Simulation summary

Formula	Space group	System	Method	Remark	V/N [Å^3/atom]	experiment
ScBiO3	Cc	-	PBEsol	-	13.5	ScBiO3 (C2): volume 13.73 Å³/atom (diffraction)
Ni₂PCl	P3m1	-	PET-OMat-S (machine-learned potential)	-	15.9	-
VMoCl₆	P3̄1m	+1% equibiaxial strain in (101̄0)	rVV10	-	23.9	-
cubic perovskite SrHfS₃	-	-	PBE	-	24.5	-
SrV2As2O10	Fdd2	-	PBE+U	-	13.0	-
Cs₃MgCo₂F₉	P6₃/mmc	-	PBE+U	-	16.2	-
Cd₅HgS₃Te₃	P3m1	-	PBE	-	30.9	-
WMo₃STe₇	Pm	-	r2SCAN+D3(BJ)	-	24.8	-
ordered PbS₀.₅Se₀.₅	C2/m	-	PBEsol	-	27.0	-
CdZnTe2	Pmn21	-	bond-order (force field)	-	30.6	-
YSc2InN4	I4/mmm	-	r2SCAN	-	12.7	-
CrMoN2	P63/mmc	P-3m1 order with 25% unlike pairs	PBE	doubtful	9.1	-